Simulation summary

compound & symmetry & case & method & remark & highest zone-center phonon [cm-1] & experiment \\
\hline
cubic ZnRuBa₂O₆ & Fm3̄m & +2% uniaxial strain along [111], other dimensions held & CHGNet 0.3.0 (machine-learned potential) & not the ground state; without LO-TO splitting & 640 & - \\
trigonal Al₂VTi₃C₂ & P3m1 & - & DFT-HSE06 & without LO-TO splitting & 687 & - \\
tetragonal NiRb₂Br₅ & I4mm & - & DFT-PBEsol & without LO-TO splitting & 283 & - \\
gamma′-AlPt₃ & - & -1.2% biaxial strain in the (001) plane & DFT-PBEsol & without LO-TO splitting & 232 & - \\
monoclinic Rb₂H₂Te & C2/c & +0.8% biaxial strain in the (100) plane & DFT-PBEsol & without LO-TO splitting & 4056 & - \\
tetragonal Rh₂SrAs₂ & I4/mmm & +3.6% uniaxial strain along [001] & DFT-HSE06 & without LO-TO splitting & 262 & - \\
α-PbO2-type GeO₂ & - & +3.6% shear strain between [001] and [010] & DFT-PBEsol & without LO-TO splitting & 788 & unstrained GeO2 (rutile-type, P42/mnm): highest zone-centre phonon 873 cm⁻¹ (300 K, micro-Raman spectroscopy) \\
tetragonal NiMgP & P4/nmm & - & DFT (LDA) & without LO-TO splitting & 366 & - \\
monoclinic Lu₂Se₃ & P2₁/m & - & DFT-r2SCAN & without LO-TO splitting & 221 & - \\
cubic GaPtTa & F4̄3m & - & PET-OMAD-S (machine-learned potential) & without LO-TO splitting & 201 & - \\
orthorhombic ordered Ga₀.₅Al₀.₅N & Pmmn & - & DFT-r2SCAN & without LO-TO splitting & 707 & - \\
YTiIr2 & P4/mmm & - & DFT-HSE06 & without LO-TO splitting & 326 & - \\
Ba2Au & P-3m1 & +4.5% shear strain between [11-20] and [0001] & vdW-DF2 & without LO-TO splitting & 80 & - \\
rhombohedral ZrYAs₂ & R3̄m & on the lattice of YZrP2 & DFT-PBEsol & without LO-TO splitting & 276 & - \\
tetragonal SnPdBaSi₂ & I4mm & - & DFT-PBEsol & without LO-TO splitting & 274 & - \\
rhombohedral H₆O₂ICl & R3m & -1% biaxial strain in the (0001) plane & PET-MAD-S 1.6+D3(BJ) (machine-learned potential) & without LO-TO splitting & 3012 & - \\